Benchmark for PrGa2 (P6/mmm)

### Volume
| source | value | notes |
|---|---|---|
| r²SCAN | 22.92 Å³/atom | calculated |
| GGA-PBE | 23.2 Å³/atom | calculated |
| experiment | 22.66 Å³/atom | diffraction |
| experiment | 22.83 Å³/atom | diffraction |

### Formation energy
| source | value | notes |
|---|---|---|
| GGA-PBE | -0.69 eV/atom | calculated |
| r²SCAN | -0.815 eV/atom | calculated |
| experiment | -207.9 kJ/mol, or -0.7182 eV/atom | formation enthalpy, high-temperature direct synthesis calorimetry |